Computed values

Within r²SCAN, tetragonal YAsO₄ (space group I4₁/a, No. 88) (fixed ScAsO₄ cell) (remark: without LO-TO splitting) is found to have a maximum zone-center phonon frequency (no LO-TO splitting) of 920 cm^-1. In the lab, unstrained YAsO4 (I41/amd) shows a highest zone-centre phonon of 888 cm⁻¹ (powder, Raman).

orthorhombic SnSrO₂ (space group Pmmn, No. 59) was studied in GGA-PBEsol, where its lowest zone-center optical phonon frequency (negative if imaginary) equals 44.10 cm^-1.

cubic In₄AsBi₃ (space group P-43m, No. 215) was studied in SevenNet-0 (machine-learned potential), where its bulk modulus K equals 33 GPa.

Within DD-r2SCANH, BaSbAsO6 (space group P312) (at 16 GPa) is found to have a computed min. direct gap of 7.380 eV.

tetragonal SnIn (space group P4/mmm, No. 123) was studied in WC (remark: doubtful: it includes the strain energy of another functional's geometry), where its formation enthalpy equals 0.00 eV/atom.

cubic InLi₂Ca (space group Fm-3m, No. 225) was studied in r2SCAN-L, where its DOS within ~0.2 eV of E_F equals 0.643 states/eV per atom and its mean Fermi velocity ⟨v_F⟩ equals 4.177 10⁵ m/s.

Within GGA-PBEsol, triclinic Pb₃Sn₂GeTe₆ (space group P1, No. 1) is found to have a volume per atom of 31.5 Å3/atom.

cubic CoCs₂F₆ (space group Fm-3m, No. 225) was studied in r²SCAN (remark: doubtful: the run may have ended in a false, metastable or unconverged electronic or spin state), where its volume per atom equals 19.9 Å3/atom. Experimentally, CoCs2F6 (Fm-3m) has a volume of 19.68 Å³/atom (diffraction).

tetragonal LiNaTeO₄ (space group I-4, No. 82) was studied in B3LYP, where its lowest zone-center optical phonon frequency (negative if imaginary) equals 143.7 cm^-1.

Within MACE-MPA-0 (machine-learned potential), monoclinic Bi₃AuNi (space group P2₁/m, No. 11) (shear strain of +2.25% between the [010] and [001] directions) is found to have a lowest zone-center optical phonon frequency (negative if imaginary) of 29.63 cm^-1.

Within GGA-PBEsol, rhombohedral ordered Cd₀.₂₅Mg₀.₇₅Se₀.₂₅Te₀.₇₅ (space group R3m, No. 160) (pressure: 2 GPa) is found to have a volume per atom of 30.4 Å3/atom.

rhombohedral ZrSHCl (space group R3m, No. 160) was studied in HSE06+D3(BJ), where its volume per atom equals 16.1 Å3/atom.

Within TASK, tetragonal Co₂AgBO₄ (space group I-42m, No. 121) (remark: not the ground state) is found to have an effective mass of electrons of 0.38 m_0.

Within r²SCAN, orthorhombic VCa₃O₄ (space group Cmmm, No. 65) (remark: not the ground state) is found to have a formation enthalpy of -2.92 eV/atom.

tetragonal CoSi₂ (space group I4/mcm, No. 140) was studied in r²SCAN (remark: without LO-TO splitting), where its maximum zone-center phonon frequency (no LO-TO splitting) equals 438 cm^-1.

Within HSE06, orthorhombic PdAu₃ (space group Fmmm, No. 69) is found to have a DOS within ~0.4 eV of E_F of 0.239 states/eV per atom and an ω_max(Γ) of the simulation cell of 165.4 cm^-1.

TaSiTe (space group P4/nmm) was studied in r2SCAN+D3(BJ), where its lattice constant a equals 3.509 angstrom, its length of lattice vector c equals 10.13 angstrom, its mass density equals 8.964 g/cm^3, its ⟨d_NN⟩ equals 2.660 angstrom and its mean separation ⟨d⟩ between tantalum and its 8 closest neighbors equals 2.749 angstrom.

Within GGA-PBEsol, orthorhombic ordered Sn₀.₂₅Si₀.₂₅Ge₀.₅ (space group Pmc2₁, No. 26) is found to have a lowest zone-center optical phonon frequency (negative if imaginary) of 40.13 cm^-1.

triclinic SnTiNbTaS₈ (space group P-1, No. 2) was studied in rVV10, where its volume per atom equals 21.5 Å3/atom.

Within optB88-vdW, trigonal ScLaRb₂S₄ (space group P-3m1, No. 164) is found to have a formation enthalpy of -2.10 eV/atom.

Hf3N4 (space group Fd-3m) was studied in r²SCAN, where its volume per atom equals 13.2 Å3/atom. Measurements on Hf3N4 (I-43d) find a volume of 10.75 Å³/atom (diffraction).

tetragonal TcKRb₂O₄ (space group I-4, No. 82) (pressure: 7.5 GPa) was studied in r²SCAN, where its volume change equals -15.56 %.

Within PBEsol+DMFT, trigonal AlRu₂ (space group P-3m1, No. 164) (fixed Cu₂Al cell) is found to have a computed bandgap energy of 0.00 eV.

Within GGA-PBEsol, cubic LuLiC (space group F-43m, No. 216) is found to have a volume per atom of 13.7 Å3/atom.